DFT results

MgCdZnAs2 (P3m1) by r2SCAN meta-GGA -> volume 21 Å³ per atom
silicon carbide (SiC) (C2/c, #15) by HSE06 hybrid DFT -> volume 10 Å³ per atom; vs observed: SiC (R3m): volume = 10.36 Å³/atom (diffraction)